Neutral interstitial H in Al2AsP (P-4m2) (calculated in a cell of 32 atoms) was studied in PBE, where its computed widest DOS gap near the Fermi level EF equals 0.990 eV and its computed energy gap between occupied and unoccupied states equals 0.000 eV. Within HSE03, a N-on-O substitution (site 2 of 2) in O6Sc2SnZn (R3) (x_N = 16.7%) (remark: doubtful) is found to have a computed widest DOS gap near the Fermi level EF of 1.893 eV. Within HSE06@PBE, a neutral S vacancy in demicheleite-(Cl) (BiSCl) (Pnma) (24-atom cell) is found to have a computed widest DOS gap near the Fermi level EF of 2.130 eV and a computed energy gap between occupied and unoccupied states of 2.130 eV. Experimentally, undoped BiSCl (Pnma) has a band gap of 1.89 eV (experimental value quoted from Springer Materials). Ga2AlN3 (P3m1) was studied in HSE06, where its computed widest DOS gap near the Fermi level EF equals 3.468 eV and its computed energy gap between occupied and unoccupied states equals 3.468 eV. When Ga2AlN3 (alloy, P63mc) is measured, the band gap is 4.09 eV (film, photoluminescence peak).